A15 Nb3Os [Pm-3n]; DFT (r2SCAN); atomic volume: 17.0 Å³ per atom [measured: volume = 16.93 Å³/atom (diffraction)]